Simulation summary

YCo2P2 (103) surface (I4/mmm, tetragonal) by r2SCAN -> vacuum work function 3.76 eV
ThI2Br2 (C2/m, monoclinic) by r2SCAN+D4 -> mean atomic volume 40.7 Å3/atom
FeCo2 (P4/mmm) by r2SCAN -> calculated electronic band gap 0.00 eV
BaBeSi (P63/mmc, hexagonal) by r2SCAN+rVV10 -> mean E_vac for a set of vacancies 1.50 eV
Al2S3 (R-3c, rhombohedral) by r2SCAN+rVV10 -> formation energy from the elements -1.24 eV/atom; vs measured: Al2S3 (P61): formation enthalpy = -724 kJ/mol (single crystal, 298 K)
TiTaMo4 (001) surface (Cmmm, orthorhombic) by r2SCAN -> surface energy σ 2.86 J m⁻²
Tl3LuIn2Se6 (C2/m, monoclinic) by r2SCAN -> ρ 7.46 g/cm^3, E_hull (compound itself excluded from the hull) 40 meV/atom, cohesive energy Ec 3.47 eV/atom
NiO (I4/m, tetragonal) by r2SCAN+U -> incompressibility 92 GPa; vs measured: NiO (bunsenite, Fm-3m): bulk modulus = 195 GPa (adiabatic, compression data refitted with Birch-Murnaghan equation)
Ti17S20 (R3m) by r2SCAN -> formation energy from the elements -1.61 eV/atom
Ti3S4 (P-3m1, trigonal) by r2SCAN+rVV10 -> incompressibility 59 GPa
K5SbH3I (Pmc21, orthorhombic) by r2SCAN+rVV10 -> mean atomic volume 29.7 Å3/atom
TiCl3F (I41/a, tetragonal) by a learned potential, on a structure that the potential relaxed and DFT didn't -> V_MLIP (MLIP-relaxed geometry, not DFT-relaxed) 22.94 Å3/atom, energy of formation ΔEf from a machine-learned interatomic potential at the geometry optimized with that potential rather than DFT -2.122 eV/atom, machine-learned force field energy above the hull of competing phases (MLFF-optimised geometry, not optimised by DFT) 42 meV/atom
GaV3O9 (10-12) surface (P63/m, hexagonal) by the study of adsorption in HSE06 (starting from r2SCAN's structures) -> energy of adsorption of H2O from the Heyd–Scuseria–Ernzerhof (HSE06) functional -0.77 eV
CaPbV2O8 (C2, monoclinic) by r2SCAN+U -> ρ 4.97 g/cm^3
TiWO5 (P4/n) by r2SCAN+U -> mean atomic volume 13.4 Å3/atom
GeSbO3(AsO4) (P-1, triclinic) by G0W0 with spin-orbit coupling -> calculated electronic band gap 5.41 eV
Fe3CoB4 (Pmm2, orthorhombic) by r2SCAN -> modulus of rigidity (G) 173 GPa, E 424 GPa
YRhMoO6 (P-31c) by r2SCAN -> magnetic moment per atom 0.00 μB/atom
HeSc2Hf3N6 (C2/m) by r2SCAN -> formation energy from the elements -1.72 eV/atom
K2GaAlTeSe3 (Cmmm), (311) surface by r2SCAN -> surface energy σ 0.26 J m⁻²
Hf3BN (101) surface (Pnma, orthorhombic) by r2SCAN -> surface energy σ 2.64 J m⁻²
GaAs3O6 (P31c, trigonal), N_O center by r2SCAN+rVV10, against HSE06's band edges (remark: relaxed again to an a axis 7% shorter than its try's) -> acceptor level above the VBM 1.92 eV, depth of the deepest CTL from the closest band edge 1.92 eV, E_peak of the acceptor emission 1.88 eV, classical energy barrier to non-radiative capture at the defect 1.20 eV
Sc5Si4N5 (P4/mmm) by r2SCAN -> incompressibility 163 GPa
MgTe (P63/mmc, hexagonal) by HSE06 -> calculated smallest direct band-gap energy Eg,dir 2.18 eV; vs measured: MgTe (F-43m): band gap = 3.6 eV
LaAsTe (Pnma, orthorhombic) by derived from HSE06, and from the study of doping limits (r2SCAN+rVV10, against HSE06's band edges) -> energy span from the hole-doping limit to the electron-doping limit 1.59 eV
Li3In3GeTe4Se4 (P-4, tetragonal) by r2SCAN+rVV10 -> mean atomic volume 29.7 Å3/atom
RbK3AcBi3S8 (R32, rhombohedral) by r2SCAN+rVV10 -> incompressibility 34 GPa
Fe4CoSb4 (I4/m) by r2SCAN -> ρ 7.53 g/cm^3, E_hull (compound itself excluded from the hull) 141 meV/atom, cohesive energy Ec 3.65 eV/atom, density of states at the Fermi energy 0.48 per eV per atom
CaSc2Zr10C8O8 (R-3m, rhombohedral) by r2SCAN -> formation energy from the elements -2.06 eV/atom
Ba2ZnSF4 (Amm2) by r2SCAN -> formation energy from the elements -3.26 eV/atom
Cs2NiPt3Ge4 (C222, orthorhombic) by PBEsol -> modulus of rigidity (G) 22 GPa, E 56 GPa
RhPO4 (Imma, orthorhombic) by r2SCAN -> incompressibility 125 GPa